Computed values

We ran vdW-DF2 on PdNi (P-3m1, no. 164) and found that its net magnetization is 0.50 Bohr magnetons per atom.
We ran PW91 on FeCoPtNi (Pmmm, no. 47) and found that its net magnetization is 1.36 Bohr magnetons per atom. In experiments on FeCoPtNi (alloy, Fm-3m), the saturation moment per atom is 1.452 μB (50 K, isothermal magnetization).
We ran PBE+U on K2NiO2 (I4/mmm, no. 139) and found that its net magnetization is 0.40 Bohr magnetons per atom.
When hexagonal FeGe is calculated with AM05, the net magnetization is 0.64 Bohr magnetons per atom. When FeGe (cubic B20, P213) is measured, the saturation moment per atom is 0.5 μB.
When Co2CO (P-6m2, no. 187) (lattice fixed to that of Cr2CO) is calculated with WC, the net magnetization is 0.53 Bohr magnetons per atom.
When CoCu (P-6m2, no. 187) ((10-10)-plane biaxial strain: +1.5%) is calculated with LDA (VWN), the net magnetization is 0.76 Bohr magnetons per atom.
When Li3MnF7 (R3m, no. 160) is calculated with PBE+U, the net magnetization is 0.27 Bohr magnetons per atom.
When MnRhCd2 (Fm-3m, no. 225) is calculated with DFT-r2SCAN, the net magnetization is 1.03 Bohr magnetons per atom.
We ran WC on GdCoNi4 (Cmmm) (+1.5% uniaxial strain along [100]) and found that its net magnetization is 1.61 Bohr magnetons per atom.
We ran DFT-PBE on 2H-BaMnO3 (P63/mmc, no. 194) (in the ferromagnetic phase) and found that its net magnetization is 0.60 Bohr magnetons per atom.
When SrCr3Fe4O12 (Im-3, no. 204) is calculated with PBE+U, the net magnetization is 0.50 Bohr magnetons per atom.
When Co5Pd3Si2Ge2 (Pmm2, no. 25) (at 1.5 GPa) is calculated with DFT-PBE, the net magnetization is 0.14 Bohr magnetons per atom.
We ran PBEsol0 on CrBr2 (C2/m, no. 12) (at 6 GPa) (remark: not the ground state) and found that its net magnetization is 1.33 Bohr magnetons per atom.
We ran revPBE on CrN (I4/mmm, no. 139) (uniaxial [001] strain of +2%) and found that its net magnetization is 0.00 Bohr magnetons per atom.
We ran DFT-r2SCAN on CoSiO3 (R-3, no. 148) and found that its net magnetization is 0.00 Bohr magnetons per atom.
When RhCo3 (Cmmm, no. 65) ((010)-plane biaxial strain: -0.8%) is calculated with DFT-PBE, the net magnetization is 1.44 Bohr magnetons per atom.